Computed values

PBE predicts that KZnP (P6_3/mmc) (+2% biaxial strain in the (0001) plane, other dimensions held) (remark: without LO-TO splitting) has a highest zone-center phonon of 278 cm⁻¹.

PET-OMat-S (machine-learned potential) predicts that CoVO4 (Cmmm) (remark: without LO-TO splitting) has a highest zone-center phonon of 684 cm⁻¹.

PBE+D3(BJ) predicts that InGa3S4 (P3m1) (remark: without LO-TO splitting) has a highest zone-center phonon of 345 cm⁻¹.

GFN1-xTB (tight binding) predicts that Sn3Si7 (R3m) (remark: without LO-TO splitting) has a highest zone-center phonon of 459 cm⁻¹.

PET-MAD-S 1.6 (machine-learned potential) predicts that Li3Pt (Fm-3m) (remark: without LO-TO splitting) has a highest zone-center phonon of 438 cm⁻¹.

PBEsol gives CdZnF4 (Cmmm) (at 3 GPa) (remark: without LO-TO splitting) a highest zone-center phonon of 509 cm⁻¹.

PBEsol gives hexagonal-diamond Ge (P6_3/mmc) (-0.75% uniaxial strain along [11-20]) (remark: without LO-TO splitting) a highest zone-center phonon of 292 cm⁻¹. In experiments on unstrained Ge (4-layer polytype, P63/mmc), the highest zone-centre phonon is 299 cm⁻¹ (powder, Raman).

PBEsol gives BiScO3 (P3m1) (remark: without LO-TO splitting) a highest zone-center phonon of 523 cm⁻¹.

vdW-DF predicts that hexagonal close-packed Zn (+0.75% biaxial strain in the (11-20) plane) (remark: without LO-TO splitting) has a highest zone-center phonon of 221 cm⁻¹. Experimentally, unstrained Zn (hcp, P63/mmc) has a highest zone-centre phonon of 4.57 THz (80 K, Γ3+ mode).

MACE-MPA-0 (machine-learned potential) predicts that PdLi3 (Pm-3m) (remark: without LO-TO splitting) has a highest zone-center phonon of 383 cm⁻¹.

PBEsol gives a 2D slab of CaHgCl4 (remark: without LO-TO splitting) a highest zone-center phonon of 268 cm⁻¹.

LDA gives rock-salt MgS (Fm-3m) (-2% biaxial strain in the (001) plane) (remark: without LO-TO splitting) a highest zone-center phonon of 301 cm⁻¹. Experimentally, unstrained MgS (Fm-3m) has a highest zone-centre phonon of 240 cm⁻¹ (infrared spectroscopy).

MACE-MPA-0+D3(BJ) (machine-learned potential) gives WMoSe4 (Pmmn) (+0.5% uniaxial strain along [010]) (remark: without LO-TO splitting) a highest zone-center phonon of 321 cm⁻¹.

SevenNet-l3i5 (machine-learned potential) gives Pt3Ag3SnSb (Pmm2) (remark: without LO-TO splitting) a highest zone-center phonon of 168 cm⁻¹.

r2SCAN predicts that a 2D slab of PbSe (+1% uniaxial strain in its plane, at right angles to a shortest lattice vector, other dimensions held) (remark: without LO-TO splitting) has a highest zone-center phonon of 180 cm⁻¹.

PBEsol predicts that TiSi (Cmmm) (-1.2% biaxial strain in the (100) plane) (remark: without LO-TO splitting) has a highest zone-center phonon of 375 cm⁻¹.